Simulation summary

lanthanum yttrium oxide (#156); GW (G0W0 from PBE); computed band gap: 5.7 eV
WGeSi (Amm2); WC; computed band gap: 0.0 eV
titanium dioxide (#227); r2SCAN0; computed band gap: 5.9 eV; vs expt.: TiO2 (phase not stated): band gap = 3.2 eV (pure)
ordered W0.25Mo0.75Te2 (#25), +2% uniaxial strain along [001], other dimensions held; rev-vdW-DF2; computed band gap: 0.7 eV
ordered ZnS0.5Se0.5 (#156); LAK; computed band gap: 2.3 eV
CaSrHf2O6 (Amm2); PBE0@PBE; computed band gap: 6.4 eV
cubic SrZrO3 (Pm-3m); HSE06@PBE; computed band gap: 5.2 eV
TaHf2NbGe4 (#47), +1.2% biaxial strain in the (001) plane; PBEsol; computed band gap: 0.0 eV
Y2ScAlO6 (Fm-3m); LAK; computed band gap: 3.1 eV
beta-gallium selenide (#194), +1.12% shear strain between [1-100] and [0001]; HSE06@PBE; computed band gap: 1.6 eV; vs expt.: unstrained GaSe (P63/mmc): band gap = 2.0 eV
Sc3SnN (#221); PBE; computed band gap: 0.0 eV
Al2AsP (P3m1), P3m1 order with 33% unlike pairs; PBEsol0; computed band gap: 2.6 eV
Ni3Cu3Sn2 (#6), +1.5% biaxial strain in the (001) plane; PBE; computed band gap: 0.0 eV
ordered W0.5Mo0.5Al5 (#149), -1% uniaxial strain along [11-20]; PBE; computed band gap: 0.0 eV
NbNO (#109); PBE; computed band gap: 1.1 eV; vs expt.: NbNO (P21/c): band gap = 2.1 eV (film)
ZrTiNbN3 (#156), +5.4% shear strain between [11-20] and [0001]; optB86b-vdW; computed band gap: 0.0 eV